First-principles data

DFT-PBE gives N2VW (space group P6_3/mmc) an electronic DOS in a window of about ±0.2 eV centered on the Fermi energy of 0.272 states/eV per atom.
DFT-PBEsol gives beta-Zn2V2O7 (space group C2/m) (+3% biaxial strain in the (010) plane) a ΔE vs. the undeformed cell of 8.502 meV atom⁻¹ and an average in-plane stress (tensile positive) of 4.095 GPa.
MACE-MPA-0 (machine-learned potential) predicts that ordered In0.75Ga0.25As0.75Sb0.25 (space group Amm2) has a ΔE_f of -0.19 eV atom⁻¹.
DFT-PBEsol predicts that HfSSi (space group P4/nmm) (+2% biaxial strain in the (001) plane) has a minimum optical phonon frequency ω_min at the Γ point (imaginary modes negative) of 94.75 1/cm.
LAK gives GeNi (space group P6_3/mmc) (remark: doubtful: it includes the strain energy of another functional's geometry) a ΔE relative to Pnma of 47.56 meV atom⁻¹.
DFT-PBE gives Hf2O6PbSr (space group P4mm) a D_calc of 8.561 g cm⁻³, an average nearest-neighbor distance of 2.172 Å, a unit cell dimension a of 4.148 Å, a cell length c of 8.430 Å and an average Hf-site bond length (6 nearest neighbors) of 2.092 Å.
PET-OMat-S (machine-learned potential) gives GaAlN2 (space group P3m1) (+1.6% biaxial strain in the (0001) plane) a ΔE vs. the undeformed cell of 7.416 meV atom⁻¹ and an average in-plane stress (tensile positive) of 6.438 GPa.
rigid-ion Morse (force field) predicts that ordered Sn0.25Ge0.5Si0.25O2 (space group Pmmm) (+0.75% biaxial strain in the (001) plane) has a cell volume per atom of 9.9 Å^3/atom.
PET-OMAD-S (machine-learned potential) predicts that C7HfSi6 (space group R3m) has a minimum optical phonon frequency ω_min at the Γ point (imaginary modes negative) of -75.52 1/cm.
PET-OMAD-S (machine-learned potential) predicts that TaP (space group I41md) (-4.5% uniaxial strain along [100], other dimensions held) (remark: without LO-TO splitting) has an ω_max(Γ) of 424 1/cm. Experiment gives unstrained TaP (I41md) a highest zone-centre phonon of 411 cm⁻¹ (single crystal, Raman at room temperature).
r2SCAN+D4 gives ZnTe (space group F-43m) a Poisson's ratio from the Hill-averaged bulk and shear moduli of 0.301, a polycrystalline longitudinal sound velocity of 3.785 km s⁻¹, a v_t (polycrystal) of 2.019 km s⁻¹ and an elastic Debye temperature θ_D of 220.6 K. In experiments on it, the Poisson's ratio is 0.3 (isotropic average of measured elastic constants), the longitudinal speed of sound is 3.8 km/s (298 K) and the Debye temperature is 223 K.
DFT-PBEsol predicts that NTi (space group I4/mmm) (at 10 GPa) (remark: doubtful) has an electronic DOS in a window of about ±0.4 eV centered on the Fermi energy of 0.381 states/eV per atom.
MACE-MPA-0 (machine-learned potential) predicts that ordered Sn0.5Si0.5O2 (space group C222_1) (remark: without LO-TO splitting) has an ω_max(Γ) of 990 1/cm.
DFT-PBEsol predicts that InRbS2 (space group I-42d) (at 4.5 GPa) has a (V − V_0)/V_0 of -14.42 %.
SevenNet-0 (machine-learned potential) gives Cd4SSeTe2 (space group C2/m) a cell volume per atom of 25.6 Å^3/atom.
BLYP predicts that N2SrZr (space group R-3m) (-2.4% biaxial strain in the (0001) plane, other dimensions held) has a calculated energy band gap of 0.27 eV.
r2SCAN+rVV10 gives Pb2MgF6 (space group I4/mmm) a ΔE_f of -3.03 eV atom⁻¹.
RPBE gives ordered NbZr0.5Ti0.5O4 (space group P-42m) (remark: doubtful: it includes the strain energy of another functional's geometry) a ΔE_f of -2.58 eV atom⁻¹.
DFT-PBEsol gives Ge3Hf3N8 (space group R-3m) a D_calc of 8.827 g cm⁻³, an average nearest-neighbor distance of 1.973 Å, a unit cell dimension a of 6.153 Å, a cell length c of 14.90 Å and an average Hf-site bond length (6 nearest neighbors) of 2.154 Å.
DFT-PBEsol gives O5Ta2 (space group I4/mmm) (at 7.5 GPa) a unit cell dimension a of 5.222 Å, a cell length c of 9.242 Å, a D_calc of 5.824 g cm⁻³ and an average nearest-neighbor distance of 1.880 Å. In experiments on O5Ta2 (rhombic) at ambient pressure, the density is 8.2 g/cm³.
DFT (r2SCAN) gives Na3SbAs2Cl2 (space group Fmm2) (at 3 GPa) an electronic DOS in a window of about ±0.2 eV centered on the Fermi energy of 0.309 states/eV per atom.
DFT-PBEsol predicts that AlNi (space group P4/nmm) (on the lattice of NiCu) has an in-plane ρλ product of 6.245 10⁻¹⁶ Ω m² and a ρ_0λ along c of 9.881 10⁻¹⁶ Ω m².
DFT-PBEsol predicts that CoO4Y2 (space group I4/mmm) (at 4 GPa) has an electronic DOS in a window of about ±0.2 eV centered on the Fermi energy of 0.367 states/eV per atom, a spin polarisation of the electronic states near the Fermi level of -62.28 % and a maximum local spin moment of 1.496 μB.
DFT-PBE gives Co9Ge4La (space group I4/mcm) a unit cell dimension a of 7.912 Å and a cell length c of 11.85 Å. Experiment gives it a = 7.983, c = 11.874 Å (polycrystal, 295 K, powder XRD).